Simulation summary

compound & symmetry & system & functional & result & observed \\
\hline
lithium metathiogermanate & Cc & - & PBE & density 2.432 g/cm^3; ⟨d_NN⟩ 2.281 angstrom; unit-cell edge length a 6.656 angstrom; b 11.97 angstrom; cell parameter along the c axis 6.489 angstrom; β (conventional cell) 105.2 deg & - \\
Co₃NiGeSi₃ & Pm & - & PBEsol & density 6.886 g/cm^3; ⟨d_NN⟩ 2.269 angstrom; unit-cell edge length a 5.210 angstrom; b 3.093 angstrom; cell parameter along the c axis 5.871 angstrom; β (conventional cell) 90.25 deg & - \\
cubic perovskite barium zirconate & - & - & PBEsol & density 6.285 g/cm^3; ⟨d_NN⟩ 2.263 angstrom; unit-cell edge length a 4.181 angstrom; average nearest-neighbor distance at the 5-coordinate Ba site 2.956 angstrom & density = 6.23 g/cm³ (cubic perovskite, theoretical density), a = 4.199 Å (cubic perovskite) \\
RuNi2Ga & Fm-3m & - & PBE & density 9.517 g/cm^3; ⟨d_NN⟩ 2.537 angstrom; unit-cell edge length a 5.859 angstrom; average nearest-neighbor distance at the 8-coordinate Ga site 2.537 angstrom & - \\
CaZrO₂I₂ & P4mm & - & PBE+D3(BJ) & density 5.255 g/cm^3; ⟨d_NN⟩ 2.522 angstrom; unit-cell edge length a 3.806 angstrom; cell parameter along the c axis 9.098 angstrom; average nearest-neighbor distance at the 4-coordinate Ca site 2.362 angstrom & - \\
TiTaC2 & Imma & - & PBEsol & density 10.01 g/cm^3; ⟨d_NN⟩ 2.182 angstrom; unit-cell edge length a 6.192 angstrom; b 8.765 angstrom; cell parameter along the c axis 6.184 angstrom & - \\
Y₂CrCoO₆ & P-6m2 & - & PBEsol & density 5.332 g/cm^3; ⟨d_NN⟩ 1.966 angstrom; unit-cell edge length a 3.464 angstrom; cell parameter along the c axis 11.53 angstrom; average nearest-neighbor distance at the 5-coordinate Cr site 1.959 angstrom & - \\
GeO2 & C2221 & - & PBEsol & density 3.543 g/cm^3; unit-cell edge length a 5.011 angstrom; cell parameter along the c axis 8.647 angstrom & GeO2 (rutile, P42/mnm): density = 6.2777 g/cm³ (298 K, X-ray density) \\
collapsed tetragonal LaFe₂As₂ & - & - & PBEsol & density 7.980 g/cm^3; ⟨d_NN⟩ 2.467 angstrom; unit-cell edge length a 3.950 angstrom; cell parameter along the c axis 10.68 angstrom; average nearest-neighbor distance at the 16-coordinate La site 3.249 angstrom & a = 3.938, c = 11.732 Å (polycrystal, 295 K, powder X-ray diffraction) \\
Co₃Ag & P-6m2 & - & PBEsol & density 9.809 g/cm^3; ⟨d_NN⟩ 2.445 angstrom; unit-cell edge length a 2.581 angstrom; cell parameter along the c axis 8.351 angstrom; average nearest-neighbor distance at the 12-coordinate Ag site 2.659 angstrom & - \\
SnGeSiO₆ & P2 & - & r²SCAN & density 3.375 g/cm^3; ⟨d_NN⟩ 1.686 angstrom; unit-cell edge length a 5.344 angstrom; b 5.994 angstrom; cell parameter along the c axis 5.495 angstrom; β (conventional cell) 118.2 deg & - \\
half-Heusler LuNiBi & F-43m & - & PBE & density 11.11 g/cm^3; ⟨d_NN⟩ 2.780 angstrom; unit-cell edge length a 6.420 angstrom; average nearest-neighbor distance at the 4-coordinate Lu site 2.780 angstrom & a = 6.34 Å (half-Heusler (MgAgAs type), single crystal, X-ray diffraction) \\
Nb₂Zr₃N₅ & R-3m & - & PBE & density 7.602 g/cm^3; ⟨d_NN⟩ 2.253 angstrom; unit-cell edge length a 3.199 angstrom; cell parameter along the c axis 39.16 angstrom; average nearest-neighbor distance at the 6-coordinate Nb site 2.230 angstrom & - \\
IrNi₃GeSi₃ & Pm & - & PBE & density 8.233 g/cm^3; ⟨d_NN⟩ 2.338 angstrom; unit-cell edge length a 5.336 angstrom; b 3.377 angstrom; cell parameter along the c axis 5.879 angstrom; β (conventional cell) 90.34 deg & - \\
ZrSn₄S₈Se₂ & P3m1 & - & PBE+D3(BJ) & density 4.723 g/cm^3; ⟨d_NN⟩ 2.600 angstrom; unit-cell edge length a 3.695 angstrom; cell parameter along the c axis 29.16 angstrom; average nearest-neighbor distance at the 6-coordinate Zr site 2.570 angstrom & - \\
Sr₂SnTiO₆ & Fm-3m & -1.2% axial strain in the [110] direction & PBEsol & density 5.809 g/cm^3; ⟨d_NN⟩ 2.116 angstrom; minimum distance from Ti to its nearest neighbors 1.936 angstrom; longest Ti–neighbour distance in the first coordination sphere 1.950 angstrom; average strain perpendicular to the loading direction 0.321 % & - \\